Computed values

[AM05] B2 TiPd (Pm-3m): volume = 15.3 Å³/atom [measured: volume 16.08 Å³/atom (diffraction)]
[LDA] Na2Pt (P63/mmc), +0.5% biaxial strain in the (10-10) plane: volume = 19.3 Å³/atom